DFT results

## La6SbBi5 in C2/m, -1.5% strain applied along the [100] axis
r2SCAN meta-GGA results
lattice constant a: 8.010 Å
lattice parameter b: 14.14 Å
unit-cell edge length c: 8.179 Å
calculated density: 7.607 g/cm^3
average nearest-neighbor distance: 3.297 Å
minimum first-shell distance around Sb: 3.281 Å

## MgK2SiTeSe3 in Cm
PET-OMat-S (machine-learned potential) results
frequency of the lowest Γ-point optical mode (negative values denote imaginary frequencies): 51.09 cm⁻¹

## HfZrAg intermetallic in I4mm
PET-MAD-S 1.6 (machine-learned potential) results
relative energy vs. P4/mmm ordering: -6.706 meV/atom

## NbCu2Al in P4/mmm
RPA@r²SCAN results
E_f: -0.12 eV per atom

## lutetium osmium germanide LuOs2Ge2 in I4/mmm
r2SCAN meta-GGA results
calculated bandgap energy: 0.00 eV

## C8H20Cu2I2N4S4 in P-1, (010) biaxial strain, ε = -0.75%
PET-OMAD-S+D3(BJ) (machine-learned potential) results
average volume per atom: 11.1 Å3/atom
experiment: unstrained C8H20Cu2I2N4S4 (P-1): volume 12.75 Å³/atom (296 K, diffraction)

## zirconium vanadium carbide ZrV2C in Cmcm, (010) biaxial strain, ε = -2.4%
DFT (PBEsol) results
density of states N(E) averaged over approximately E_F ± 0.2 eV: 0.746 states/eV per atom
energy difference ΔE with respect to the unstrained lattice: 19.20 meV/atom
⟨σ_∥⟩ (tension positive): -10.27 GPa

## nickel tungsten selenide NiWSe4 in P2/c, -1.5% strain applied along the [100] axis
DFT-LDA results
density of states N(E) averaged over approximately E_F ± 0.4 eV: 0.666 states/eV per atom

## Ti2FeIr2CuGa2 in I-4
BLYP results
remark: doubtful: it includes the strain energy of another functional's geometry
E_f: -0.43 eV per atom

## C12H12N2Te2 in P-1, at 6 GPa
HSE06+D3(BJ) results
calculated bandgap energy: 1.72 eV

## CrPt4 in I4/m
r2SCAN meta-GGA results
remark: not the ground state
average volume per atom: 15.1 Å3/atom

## GeTe in Pmma
rev-vdW-DF2 results
density of states N(E) averaged over approximately E_F ± 0.2 eV: 0.257 states/eV per atom
Fermi velocity averaged over the Fermi surface: 3.909 10⁵ m/s

## FeRh4AuGa2 intermetallic in P4/mmm, (001) biaxial strain, ε = -1.5%
PET-OMat-S (machine-learned potential) results
remark: doubtful: it relaxed to a cell whose proportions differ from the given one's by over 8%
average volume per atom: 14.4 Å3/atom

## wurtzite GaAs, shear strain of +3.6% between the [0001] and [1-100] directions
HSE06+BSE results
median photon energy hν for optical transitions: 3.766 eV

## Ti2VAu intermetallic in P4/mmm
DFT (PBEsol) results
density of states N(E) averaged over approximately E_F ± 0.2 eV: 1.071 states/eV per atom
Fermi velocity averaged over the Fermi surface: 3.035 10⁵ m/s
modulus of rigidity (Hill average): 51.49 GPa
E_Hill: 139.3 GPa
relative energy vs. the P42/mmc polymorph: 38.94 meV/atom
Poisson's ratio ν_H in the Hill approximation: 0.353

## scandium silver gallium sulfide ScAg2GaS4 in P1
DFT (PBEsol) results
m_e*: 0.33 m₀